First-principles data

Si2N2O (space group Cmc21)
functional: SevenNet-0 (machine-learned potential)
atomic volume: 12.2 Å^3/atom
experiment: volume = 11.76 Å³/atom (diffraction)